Simulation summary

Formula; Space group; Case; experiment; Method; Remark; Result
Al2CdSeTe3; No. 1; -; -; HISS+SOC; -; volume per atom 30.9 Å³ per atom
CsCl-type InRh; -; -3% (001) biaxial strain; -; BEEF-vdW; -; "electronic density of states near the Fermi level (within about 0.2 eV) 0.342 states/eV per atom; average v_F 6.709 10⁵ m/s; average of the two in-plane principal stresses (tension taken as positive) -1.045 GPa"
Si4GeSn3; Cm; -1% uniaxial strain along [100]; -; DFT-r2SCAN; -; "d_max from Sn to its first coordination shell 2.726 Å; mean transverse normal strain 0.218 %"
AlCl2InO2; No. 25; -; -; AFQMC; -; crystal binding energy relative to isolated atoms 4.479 eV per atom
CdMgSe4SnZn; No. 82; -; -; DFT (LDA); -; hole effective mass m_h* harmonically averaged over directions 0.932 m_e
BeCd2Te4Zn; No. 160; +3% biaxial strain in (0001), no Poisson relaxation; -; DFT-r2SCAN; -; "energy relative to the unstrained structure 16.01 meV per atom; average of the two in-plane principal stresses (tension taken as positive) 2.638 GPa"
Co3CuTi4; No. 47; sheared by +3% between the [100] and [010] axes; -; MVS; -; "electronic density of states near the Fermi level (within about 0.2 eV) 0.677 states/eV per atom; spin polarization near E_F 55.64 %; maximum local spin moment 1.405 μ_B"
LiO; No. 189; uniaxially strained by +2% along [1-100]; unstrained LiO (P63/mmc): optical gap 3.0 eV (powder, 295 K, UV/Vis diffuse reflectance); DFT-PBEsol; -; computed minimum direct band gap 2.825 eV
Hg3GeO4; P1; -; -; r²SCAN+D3(BJ); -; "modulus of rigidity (Hill average) 16.62 GPa; polycrystalline Young's modulus (Hill) 44.06 GPa; ν_VRH 0.326; polycrystalline longitudinal sound velocity 2.704 km s⁻¹; v_t (polycrystal) 1.375 km s⁻¹"
SnGe; Cm; -; -; DFT-HSE06; -; heat of formation 0.26 eV per atom
Ti2Zn; No. 194; in the Ti2Al lattice; -; DFT-PBEsol; -; net spin moment 0.00 μB per atom
GeLaZn3; No. 107; -; -; PET-OMat-S (machine-learned potential); without LO-TO splitting; highest phonon wavenumber at q = 0 (without LO–TO splitting) 217 cm⁻¹
ordered GaAs0.5Sb0.5; No. 129; -; -; DFT-PBEsol; -; "elastic tensor component C44 24.57 GPa; ν_VRH 0.297; polycrystalline longitudinal sound velocity 3.603 km s⁻¹; v_t (polycrystal) 1.937 km s⁻¹; Debye temperature from elastic wave velocities 233.4 K"
GeSi7C8; R3m; -; -; DFT-r2SCAN; without LO-TO splitting; highest phonon wavenumber at q = 0 (without LO–TO splitting) 955 cm⁻¹
AlCu2La; No. 194; -; -; DFT-r2SCAN; -; computed band gap 0.00 eV
NaMgTlF4; I4mm; -; -; SevenNet-l3i5 (machine-learned potential); -; volume per atom 15.9 Å³ per atom
2H-SnS2; P-3m1; +2.4% uniaxial strain along [11-20], other dimensions held; unstrained SnS2 (hexagonal, P-3m1): band gap 2.22 eV (300 K); HSE06+D3(BJ); -; computed band gap 2.03 eV
La6Al2O; Fm-3m; -0.75% uniaxial strain along [110]; -; HISS; without LO-TO splitting; highest phonon wavenumber at q = 0 (without LO–TO splitting) 312 cm⁻¹
Hg2SSe2Zn; No. 36; -; -; Stillinger-Weber (force field); -; volume per atom 25.2 Å³ per atom
BiHfNi; No. 216; -3% (110) biaxial strain; -; DFT-r2SCAN; -; volume per atom 19.5 Å³ per atom
CdNY3; No. 221; -; -; DFT-HSE06; without LO-TO splitting; highest phonon wavenumber at q = 0 (without LO–TO splitting) 343 cm⁻¹
RhTi2Zr; No. 123; -; -; DFT-PBEsol; -; volume per atom 16.7 Å³ per atom
LiAlI4; I-4; -; -; DFT-r2SCAN; doubtful; c 11.58 Å
MnPd5; P-62m; -; -; DFT-HSE06; not the ground state; "electronic density of states near the Fermi level (within about 0.2 eV) 0.524 states/eV per atom; spin polarization near E_F -59.22 %; maximum local spin moment 4.505 μ_B"